DFT results

Th3As5S (space group C2/m, monoclinic) by DFT-r2SCAN → volume 23.8 Å³/atom
LiY7Ni7TiF40 (space group P1, triclinic) by DFT-HSE06 → volume 14.1 Å³/atom
MoPoO5 (space group P21/c) by DFT-r2SCAN → volume 13.6 Å³/atom
GaTe (gallium telluride) (space group Cmc2_1, orthorhombic) by r²SCAN+D4 → volume 30.9 Å³/atom; vs experimental value: GaTe (C2/m): volume = 29.94 Å³/atom (diffraction)